* B19 TiPd (space group Pmma): LDA cell volume per atom 14.7 Å3/atom [experimental value: TiPd (Pm-3m): volume 16.08 Å³/atom (diffraction)]
* Ca2SeH2 (space group P-3m1): HSE cell volume per atom 18.7 Å3/atom
* cubic Ba4Zr3PbO12 (space group Im-3m, cubic), uniaxial strain ε = +1.6% along [111]: SevenNet-l3i5 (machine-learned potential) cell volume per atom 15.7 Å3/atom
* orthorhombic BaCuSb (space group Cmcm, orthorhombic): HSE cell volume per atom 29.4 Å3/atom
* hexagonal NbSe (space group P63/mmc, hexagonal): HSE cell volume per atom 17.4 Å3/atom
* tetragonal Sr2Sc2O5 (space group P4/mmm, tetragonal): r2SCAN+D3(BJ) cell volume per atom 14.3 Å3/atom
* tetragonal Y3Au2Ge (space group P4/mmm, tetragonal): r²SCAN cell volume per atom 23.0 Å3/atom
* Cs3RbAu2P2 (space group Pm), -1.5% biaxial strain in the (001) plane: r2SCAN+SOC cell volume per atom 33.9 Å3/atom
* Li2SiS3 (space group Cmc21), at 6 GPa: PET-OMAD-S+D3(BJ) (machine-learned potential) cell volume per atom 16.5 Å3/atom
* tetragonal Zr3Au2Cd (space group P4/mmm, tetragonal): GGA-PBEsol cell volume per atom 19.4 Å3/atom
* trigonal Cd2Zn2SeTe3 (space group P3m1, trigonal): r2SCAN+rVV10 cell volume per atom 29.8 Å3/atom
* rhombohedral Ag2SnSb (space group R-3m, rhombohedral): r²SCAN (remark: doubtful: it relaxed to a cell whose proportions differ from the given one's by over 8%) cell volume per atom 23.5 Å3/atom